Calculated properties

NaSbO3 (Cmcm), +1% uniaxial strain along [010] by r2SCAN meta-GGA => longest distance from Sb to its first shell of neighbours 1.988 Å, mean transverse strain -0.195 %
AlAg2Ti (No. 123) by rMS-RPBEl => calculated band gap 0.00 eV
palladium metaarsenate (No. 162), -1% (10-10) biaxial strain by PET-MAD-S 1.6 (machine-learned potential) => energy relative to the unstrained cell 1.465 meV/atom, mean in-plane stress, positive in tension -2.269 GPa
GaP (R-3m), +4.5% shear strain between [11-20] and [1-100] by DFT (PBEsol) => energy relative to the unstrained cell 6.914 meV/atom, shear stress 2.434 GPa
MnEr2BaO5 (No. 71) by rigid-ion Morse (force field) => lowest optical phonon at the zone centre (negative if imaginary) 64.15 cm⁻¹
V3B4 (No. 71), ε_[001] = -1.5%, uniaxial by r2SCAN meta-GGA => volume 8.4 Å³/atom; vs measured: unstrained V3B4 (Immm): volume = 8.52 Å³/atom (diffraction)
AuSnP (C2) by r2SCAN meta-GGA => volume 23.1 Å³/atom
cubic CsPbCl3 (Pm-3m), +1% biaxial strain in the (001) plane by WC => calculated smallest direct gap 1.990 eV
Cu3CoNi4O8 (No. 166) by DFT (PBEsol) => volume 10.1 Å³/atom
PtV2S6 (C2/m), at 6 GPa by HSE12s => calculated band gap 0.00 eV
ZrP2O6H2 (P-3m1), -0.8% biaxial strain in the (0001) plane by rev-vdW-DF2 (remark: doubtful) => hole mass (harmonic mean over directions) 1.875 m_e
Al7Sb5As2 (No. 160), under an applied pressure of 3 GPa by MACE-MPA-0 (machine-learned potential) => volume 26.7 Å³/atom
TlMoOCl4 (No. 5) by PBEsol+SOC => largest spin moment on one atom 0.767 μB, largest orbital moment on one atom, in size 0.033 μB
RuLi5O4 (No. 12) by r2SCAN meta-GGA => density 3.325 g/cm³, mean distance to the nearest neighbour 1.954 Å, lattice constant a 4.689 Å, lattice constant b 9.343 Å, lattice constant c 4.696 Å, β of the conventional cell 104.1 °
InBN2 (R3m) by HSE06 hybrid DFT => calculated band gap 2.05 eV
WZr4C4 (No. 87) by MS1 => volume 13.6 Å³/atom